Calculated properties

crystal & space group & system & method & remark & result & experimental value \\
\hline
Ge1 Si7 & P-43m, cubic & uniaxial [111] strain of -1.2% & B1WC & - & calculated direct band gap 0.942 eV & - \\
As2 Ga3 In2 Sb3 & R3m, rhombohedral & -1% (10-10) biaxial strain & DFT-r2SCAN & - & strain-induced change in total energy 1.772 meV per atom; half-trace of the in-plane stress tensor (compression negative) -1.061 GPa & - \\
Cu2 Ge2 Mg1 Sr1 & P-3m1, trigonal & - & DFT-HSE06 & - & calculated VBM–CBM gap 0.0 eV & - \\
Li1 Na1 O2 & P6$_3$/mmc, hexagonal & - & DFT-PBEsol & doubtful: two programs disagree under PBEsol & Δn (n$_e$ − n$_o$) 0.121 & - \\
Hf1 In3 Zr2 & P4/mmm, tetragonal & - & WC & - & average volume per atom 21 Å^3/atom & - \\
FrGaO2 & I-42d & - & DFT-HSE06 & - & ΔE$_f$ -1.8 eV per atom & - \\
La1 O6 Sr2 Ta1 & R-3, rhombohedral & - & DFT-r2SCAN & - & average volume per atom 15 Å^3/atom & - \\
Al3 Ba1 Zn1 & I-4m2, tetragonal & - & r2SCAN+D4+SOC & - & average volume per atom 23 Å^3/atom & - \\
Al5 P4 Sb1 & R3m, rhombohedral & - & PET-MAD-S 1.6 (machine-learned potential) & - & average volume per atom 22 Å^3/atom & - \\
Au2 Mg2 Y1 & I4/mmm, tetragonal & same cell size and shape as YAu$_2$Al$_2$ & DFT-PBEsol & - & basal-plane resistivity due to electron-phonon scattering at 300 K 19.30 μΩ·cm; 300 K lattice-scattering resistivity along c 20.17 μΩ·cm; electron-phonon coupling constant λ 0.596; electronic mean free path at T = 300 K 5.320 nm & - \\
Mo1 S1 Te1 & Cm, monoclinic & uniaxial [010] strain of +1.5% & rVV10 & - & strain-induced change in total energy 2.066 meV per atom; longitudinal stress in uniaxial tension (+) or compression (−) 1.902 GPa & - \\
NiAs-type PtSn & P63/mmc & +1.6% biaxial strain in the (11-20) plane & DFT-HSE06 & - & min. optical phonon freq. at Γ (imag. as negative) 75.30 cm-1 & - \\
Ba2MgS3 & P-3m1 & - & PET-MAD-S 1.6 (machine-learned potential) & without LO-TO splitting & highest-frequency Γ mode without LO–TO splitting 304 cm-1 & - \\
Ruddlesden-Popper Ba$_2$ZrO$_4$ & I4/mmm, tetragonal & uniaxial [100] strain of -1% & rigid-ion Morse (force field) & - & average volume per atom 17 Å^3/atom & unstrained Ba2ZrO4 (I4/mmm): volume = 17.16 Å³/atom (diffraction) \\
In2Al2NP3 & Pmm2 & -1.5% uniaxial strain along [010] & DFT-r2SCAN & - & average volume per atom 20 Å^3/atom & - \\
C1 Ge3 Si2 Sn2 & Amm2, orthorhombic & under an applied pressure of 4 GPa & HSE12 & - & average volume per atom 20 Å^3/atom & - \\